First-principles data

compound & symmetry & theory & calculated bandgap energy [eV] & measured \\
\hline
metaboric acid & P1, no. 1 & r2SCAN+rVV10 & 6.6 & - \\
VRbTe$_2$ & P$\bar{3}$m1, no. 164 & DFT-PBE & 0.0 & - \\
basic lead chromate & C2/m, no. 12 & DFT-HSE06 & 2.6 & Pb2CrO5 (C2/m): band gap 2.2 eV (film, spectral photoconductivity) \\
ScCd$_3$CsS$_5$ & R3m, no. 160 & DFT-HSE06 & 2.7 & - \\
NiSc$_3$Si$_3$ & Imm2, no. 44 & DFT-PBE & 0.0 & - \\
CsB$_2$AsO$_6$ & Ima2, no. 46 & r2SCAN+rVV10 & 2.5 & - \\
ZnFe$_3$ & P6$_3$/mmc, no. 194 & DFT-r2SCAN & 0.0 & - \\
Ta$_2$BiLuO$_8$ & P2, no. 3 & DFT-HSE06 & 4.4 & - \\